Simulation summary

Nb3Au2 (I4/mmm) / DFT-r2SCAN / cell volume per atom 17.7 Å3/atom [measured: volume = 17.34 Å³/atom (diffraction)]
zinc-blende GeSi (F-43m, #216), +1% (111) biaxial strain / Tersoff (force field) / cell volume per atom 21.6 Å3/atom